First-principles data

crystal, space group, system, method, volume per atom [Å3/atom], observed
Mg2AsH, R-3m, -, PET-OMat-S (machine-learned potential), 16.1, -
CuKO, I4/mmm, (001) plane strained biaxially by -3%, SevenNet-l3i5 (machine-learned potential), 19.4, unstrained CuKO (I4/mmm): volume = 19.82 Å³/atom (diffraction)
GaInPAs, Pmm2, -, LDA, 23.4, -
RhTi2, I4/mmm, -, HSE06, 15.1, -